First-principles data

[DFT-r2SCAN] CaMn2As2 (P-3m1, no. 164): net spin moment = 0.0 μB/atom
[DFT-HSE06] BaLa4Cu4FeO13 (P4/m, no. 83): calculated band gap Eg = 0.0 eV
[r²SCAN+rVV10] thiospinel copper cobalt sulfide: average discharge voltage to a 0.05 V cutoff vs. Li metal = 1.80 V, lithium storage capacity with a lower cutoff voltage of 0.05 V = 692 mAh/g, relative volume change upon reaction with lithium down to 0.05 V = 108 %
[DFT-r2SCAN] AgAsO2 (P21), (100) surface: E_vac − E_VBM = 5.4 eV
[DFT-r2SCAN] Mg3Rh5B2 (P4/mbm): modulus of rigidity = 82 GPa, Young's modulus (Y) = 211 GPa
[DFT-r2SCAN] zinc hexafluorostannate (Fm-3m, no. 225): mean atomic volume = 16 A^3/atom [measured: ZnSnF6 (R-3): volume = 13.55 Å³/atom (diffraction)]
[DFT-r2SCAN] dolomite-type barium titanium borate (R-3, no. 148): net spin moment = 0.0 μB/atom
[DFT-HSE06] Ba2AgO3 (Immm, no. 71): mean atomic volume = 18 A^3/atom
[DFT-r2SCAN] Ba2Sr2As2O (I4/mmm, no. 139): bulk modulus B = 47 GPa
[DFT-HSE06] chalcopyrite copper aluminum ditelluride: calculated direct gap Eg^dir = 2.20 eV [measured: band gap = 2.06 eV (approximate)]
[DFT-r2SCAN] Zr2IrAl3 (R-3m, no. 166), (12-32) facet: work function = 3.9 eV
[DFT-r2SCAN] FeAl12 (Im-3, no. 204): mean atomic volume = 16 A^3/atom
[DFT-r2SCAN] Zr2ReIn (Fm-3m): formation energy from the elements = -0.2 eV/atom
[r²SCAN+rVV10] Ba2CdAs2 (Cmc2_1, no. 36): modulus of rigidity = 23 GPa, Young's modulus (Y) = 58 GPa
[DFT-r2SCAN] Al3BN4 (Cm, no. 8): net spin moment = 0.0 μB/atom
[DFT-r2SCAN] ZrCr2 (Cmcm, no. 63), (001) facet: γ_surf = 2.2 J m-2
[DFT-r2SCAN] MnCo8 (I4/mmm, no. 139), (211) facet: γ_surf = 2.6 J m-2
[DFT-r2SCAN] TiGeSi (C2/c), (13-1) surface: γ_surf = 1.6 J m-2
[DFT-r2SCAN] Ti6CN3 (P2_1/m, no. 11): net spin moment = 0.0 μB/atom
[r²SCAN+rVV10] Na3(BH4)2 (R-3m, no. 166): mass per unit volume = 1.07 g/cc, decomposition energy (negative if stable) = 42 meV atom⁻¹, cohesive energy Ec = 2.99 eV/atom, density of states at the Fermi level = 0.05 per eV per atom
[DFT-r2SCAN] Co2PS3 (P2_1, no. 4): net spin moment = 0.2 μB/atom
[HSE06, with r²SCAN's spin-orbit correction] orthorhombic perovskite bismuth indate (Pna2_1, no. 33): calculated absorber band gap in the cell = 3.77 eV
[r²SCAN+U] Mg2Mn3O8 (C2/m, no. 12): net spin moment = 0.0 μB/atom
[DFT-r2SCAN] Zr4TaAl3 (I4/mcm), (111) surface: γ_surf = 2.0 J m-2